Calculated properties

YIr [P6₃/mmc, No. 194] | HSE (remark: doubtful: it relaxed to a cell whose proportions differ from the given one's by over 8%) | heat of formation: -0.8 eV atom⁻¹; vs observed: YIr (phase not stated): formation enthalpy -132 kJ/mol, or -0.683 eV/atom (298 K, high temperature calorimetry)
SiO2 [I4/m] | DSH | computed Eg (direct): 10.94 eV; vs observed: SiO2 (P42/mnm): optical gap 8.75 eV (single crystal, 290 K, optical absorption threshold)
BaPd2Cu3 [P6/mmm], on the lattice of BaNi2Cu3 | GGA-PBEsol | ρ0 × λ (∥ c): 16.59 10⁻¹⁶ Ω m²
SrWF₆ [P312, No. 149] | r²SCAN (remark: without LO-TO splitting) | top zone-centre optical mode: 629 1/cm
Hf8Co2MgAg [I4/mmm] | LDA (remark: doubtful: it includes the strain energy of another functional's geometry) | heat of formation: -0.1 eV atom⁻¹
SrMgIn₄Pd₂ [Immm, No. 71] | GGA-PBEsol | volume per atom: 23 Å³ per atom
MgZnGeSe₂S₂ [C2, No. 5] | SevenNet-l3i5 (machine-learned potential) | volume per atom: 24 Å³ per atom
RbNa₂CuO₂ [Pnnm, No. 58] | HSE (remark: without LO-TO splitting) | top zone-centre optical mode: 658 1/cm
YScPt₄Zn₆ [Immm, No. 71] | HSE | volume per atom: 17 Å³ per atom
BaSrTe2 [P4/mmm], -2% uniaxial strain along [001] | PET-OMat-S (machine-learned potential) | total energy per atom referenced to zero strain: 3.876 meV per atom | uniaxial normal stress (compression negative): -1.555 GPa
Ti₂CuGe [P4/mmm, No. 123], under biaxial strain of -0.5% in the (001) plane | r²SCAN | cell parameter a: 3.919 Å | unit-cell parameter c: 3.811 Å | volumetric mass density: 6.579 g/cm3 | average distance from each atom to its closest neighbor: 2.733 Å | smallest first-neighbour distance of titanium: 2.733 Å | longest Ti–X distance (X = first-shell neighbor): 2.771 Å
ReNiPdSe₆ [P312, No. 149] | r²SCAN (remark: doubtful: it includes the strain energy of another functional's geometry) | heat of formation: -0.2 eV atom⁻¹
MgCuP [P4/nmm] | PET-OMAD-S (machine-learned potential) | G_VRH: 50.88 GPa | Young's modulus E in the Hill approximation: 129.2 GPa | stiffness matrix element C11: 177.2 GPa | stiffness matrix element C12: 29.97 GPa | stiffness matrix element C13: 64.21 GPa | stiffness matrix element C33: 171.1 GPa
rock salt InP, under biaxial strain of -0.5% in the (110) plane | r²SCAN | computed band gap Eg: 0.0 eV; vs observed: unstrained InP (sphalerite, F-43m): band gap 1.35 eV (at Γ)
AgErTe₂ [R3̄m, No. 166] | PBEsol+SOC (remark: doubtful: the cells may be in different spin or electronic states, so their differences needn't come from the stated change) | electronic density of states near the Fermi level (within about 0.2 eV): 2.003 states/eV per atom | largest absolute orbital contribution to an atom's magnetic moment: 3.180 μ_B
MgHg5Se4Te2 [P3m1], +2% biaxial strain in the (0001) plane, other dimensions held | PET-MAD-S 1.6 (machine-learned potential) | total energy per atom referenced to zero strain: 7.216 meV per atom | direction-averaged in-plane stress σip (positive for tension): 1.782 GPa